DFT results

crystal & symmetry & system & method & remark & result & observed \\
\hline
Cs12Hg12GaSb11Se36 & Cm & (11-1) surface & DFT (r2SCAN) & - & surface energy per unit area 0.12 J/m² & - \\
monoclinic Cd1 O6 Pb2 Te1 (100) & P21/c, no. 14 & - & DD-RSH-CAM, as a correction to r2SCAN & about 0.5 eV less on a face of like energy & ionisation energy of the most stable surface (DD-RSH-CAM) 6.92 eV; depth of the DD-RSH-CAM conduction band minimum below the vacuum level 2.75 eV & - \\
tetragonal La2 Sb1 Te3 & P4/nmm, no. 129 & - & r2SCAN+rVV10 & - & atomic volume 31.4 Å³/atom & - \\
Mn2CrSbO6 & R3 & - & r2SCAN+U & - & atomic volume 11.3 Å³/atom & Mn2CrSbO6 (P21/c): volume = 10.63 Å³/atom (300 K, diffraction) \\
orthorhombic Li2 O1 S2 Si1 & Cmc21, no. 36 & - & DFT (r2SCAN) & - & formation enthalpy -1.73 eV atom⁻¹ & - \\
Hf4AuC2N & R-3m & interstitial B & DFT (r2SCAN) & - & binding energy of a single interstitial B atom 0.11 eV; lattice volume expansion due to a single boron interstitial 3.0 Å^3; ΔM_tot of the cell on adding one B atom 0.00 Bohr magnetons & - \\
cubic ordered Hf0.75Ti0.25C & Pm-3m, no. 221 & - & DFT (r2SCAN) & - & atomic volume 12.0 Å³/atom & - \\
monoclinic Cu2 Hg3 S4 & C2/c, no. 15 & - & r2SCAN+rVV10 & - & bulk modulus 49 GPa & - \\
monoclinic O9 V2 Zn4 & P21, no. 4 & zinc-site silver & the study of a defect (r2SCAN, along one configuration coordinate) & - & full width at half maximum of the defect emission at 300 K 0.57 eV; Huang–Rhys parameter S of the defect center 11.9 & - \\
rhombohedral Ga1 O56 Y15 Zr16 & R-3m, no. 166 & - & DFT (r2SCAN) & - & atomic volume 13.1 Å³/atom & - \\
monoclinic Fe7 Ga3 (510) & C2/m, no. 12 & - & DFT (r2SCAN) & - & r2SCAN-calculated hydrogen adsorption energy ΔE_H -0.89 eV & - \\
ZrCu4Ag & F-43m & (111) surface & r2SCAN+rVV10 & - & surface energy per unit area 2.05 J/m² & - \\
tetragonal Ni1 Zn4 (121) & I4/m, no. 87 & - & DFT (r2SCAN) & - & adsorption energy of OH calculated with the r²SCAN functional -0.27 eV; r2SCAN-calculated chlorine adsorption energy ΔE_Cl -0.97 eV; r2SCAN adsorption energy of Cl relative to that of OH -0.698 eV & - \\
orthorhombic Pt4 Si4 Y3 (107) & Immm, no. 71 & - & DFT (r2SCAN) & - & surface energy per unit area 1.34 J/m² & - \\
cubic C3 Sc4 & I-43d, no. 220 & - & hybrid DFT (HSE06) & - & computed minimum vertical gap between the valence and conduction bands 0.97 eV & - \\
cubic Ba2 Pt1 Te1 (331) & Fm-3m, no. 225 & - & DFT (r2SCAN) & - & surface energy per unit area 0.41 J/m² & - \\
monoclinic Ir3 Zn8 & C2/m, no. 12 & - & DFT (r2SCAN) & - & atomic volume 13.6 Å³/atom & - \\
tetragonal ordered Cd0.5Zn0.5Te & P-4m2, no. 115 & fluorine interstitial & r2SCAN+rVV10 & - & binding energy of a single interstitial F atom 2.03 eV; lattice volume expansion due to a single fluorine interstitial 1.6 Å^3; ΔM_tot of the cell on adding one F atom 0.00 Bohr magnetons & - \\
V2Rh5Si & P4/mmm & - & DFT (r2SCAN) & - & volumetric mass density 10.06 g cm⁻³; signed distance to the hull of all other phases (positive above) 88 meV per atom; cohesion energy 5.66 eV atom⁻¹; DOS at the Fermi level 0.71 per eV per atom & - \\
tetragonal Al2 Ge1 Te1 & I-42d, no. 122 & - & evGW0 from r2SCAN & - & smallest direct gap from eigenvalue self-consistent GW0 1.93 eV & - \\
triclinic Br24 Cl12 Cs12 Pb11 Si1 & P1, no. 1 & - & DFT (r2SCAN) & - & total magnetic moment per atom 0.00 μB per atom & - \\
trigonal Au3 Rb1 Se2 & P-3m1, no. 164 & - & r2SCAN+rVV10 & - & volumetric mass density 8.30 g cm⁻³; cohesion energy 3.38 eV atom⁻¹ & - \\
Cs2CdTe2 & Ibam & - & r2SCANh & - & computed energy band gap 2.94 eV & - \\
orthorhombic Al4 Co1 La1 (102) & Pmma, no. 51 & treated as non-magnetic & DFT (r2SCAN) & - & surface energy per unit area 1.41 J/m² & - \\
orthorhombic ordered TiGe1.5Si0.5 & Pmma, no. 51 & hydrogen interstitial & DFT (r2SCAN) & - & binding energy of a single interstitial H atom -1.05 eV; lattice volume expansion due to a single hydrogen interstitial 4.4 Å^3; ΔM_tot of the cell on adding one H atom 0.00 Bohr magnetons & - \\
tetragonal Al1 Ge2 Mo5 & I4/mcm, no. 140 & neutral molybdenum vacancy defect & DFT (r2SCAN) & - & change in net magnetic moment per vacancy 0.00 Bohr magnetons & - \\
hexagonal Co7 Pt1 & P-6m2, no. 187 & - & DFT (r2SCAN) & - & formation enthalpy -0.02 eV atom⁻¹ & - \\
rhombohedral Al1 O56 Y15 Zr16 & R-3m, no. 166 & - & DFT (r2SCAN) & - & formation enthalpy -3.73 eV atom⁻¹ & - \\
Fe5Ga2Si & P4/mmm & - & DFT (r2SCAN) & - & maximum atomic magnetic moment μ_max 2.70 Bohr magnetons; saturation magnetisation μ_0M_s 0.00 T; Fermi-level spin polarization magnitude 0.00 %; ferromagnetic stabilization energy relative to the lowest competing magnetic order -11 meV per magnetic atom & - \\
tetragonal Fe4 Pt5 (411) & I4/mmm, no. 139 & - & DFT (r2SCAN) & - & surface energy per unit area 2.02 J/m² & - \\
rock salt HfC (100) & Fm-3m, no. 225 & - & RPBE & on (100), with the saddle 0.02 eV below the gas & Ea(H2O(g) dissociative adsorption, RPBE) 0.00 eV & - \\
orthorhombic Nb5 Pt3 & Cmmm, no. 65 & - & DFT (r2SCAN) & - & volumetric mass density 12.97 g cm⁻³; signed distance to the hull of all other phases (positive above) 75 meV per atom; cohesion energy 6.66 eV atom⁻¹; DOS at the Fermi level 0.70 per eV per atom & - \\